## Zr2Cu2Ga3 (P21/m), neutral Ga self-interstitial, supercell of 28 atoms
SOGGA results
remark: doubtful: the average over energy may be far from the value at the Fermi level itself, and can even change the other way
DOS near EF (about ±0.4 eV): 0.310 states/eV per atom

## TlSe-type thallium indium ditelluride(101) slab, 10.8 Å thick film
PBEsol results
EA: 4.1 eV

## Na2MgZrSe4 (P2/m)
MACE-MPA-0 (machine-learned potential) results
modulus of rigidity (Hill average): 24.84 GPa
Young's modulus (Voigt–Reuss–Hill average): 62.07 GPa
isotropic Poisson ratio (VRH): 0.249
polycrystalline longitudinal sound velocity: 4.214 km s⁻¹
polycrystalline transverse sound velocity: 2.434 km s⁻¹
θD from the mean sound velocity: 280.3 K

## B6P3AsSb2 (Cm), neutral P-on-B antisite (next to 4 P), relative to the pure elements, supercell of 36 atoms
PBEsol results
defect formation enthalpy ΔHf: 2.3 eV

## gamma′-trinickel aluminide (Pm-3m)
HSE06 results
DOS near EF (about ±0.4 eV): 0.234 states/eV per atom
spin polarization near the Fermi level: 2.04 %
highest spin magnetic moment among all atomic sites: 0.519 Bohr magnetons
measured: ordered moment 0.075 μB (cubic Cu3Au type (L1_2), for Ni, magnetisation)

## MgCd2HgS4 (P3m1), neutral Mg monovacancy, supercell of 32 atoms
HSE06 results
calculated widest band gap in the vicinity of the Fermi level: 1.423 eV
calculated E_gap (HOMO-LUMO): 0.078 eV
highest spin magnetic moment among all atomic sites: 0.359 Bohr magnetons

## Hf4SnS3Se7 (P3m1), In substituting for Hf (site 2 of 4), 1 in 12
r²SCAN+D3(BJ) results
remark: doubtful
total spin moment ms of the cell: 0.239 Bohr magnetons
highest spin magnetic moment among all atomic sites: 0.049 Bohr magnetons

## D019 Fe3Ga(10-10) slab, 4.4 Å thick film
HSEsol results
calculated band gap: 0.0 eV

## Sr2Zn3Al4Si (P-4m2), neutral Si-on-Zn antisite (4-fold site), 30-atom cell
PBEsol results
DOS near EF (about ±0.4 eV): 0.302 states/eV per atom

## Sc2Zr2BiAs (I4mm), P on the Bi site, substituted fraction x = 1/5
PBEsol results
substitutional energy: -1.7 eV

## SrMgAu5(100) slab (I-4m2), 7.1 Å thick film
HSE06 results
remark: doubtful: it includes the strain energy of another functional's geometry
surface energy per unit area: 0.9 J/m²

## CuAl6 (I4/mmm), Ag substituting for Cu, 1 in 5
SOGGA11 results
substitutional energy: 0.4 eV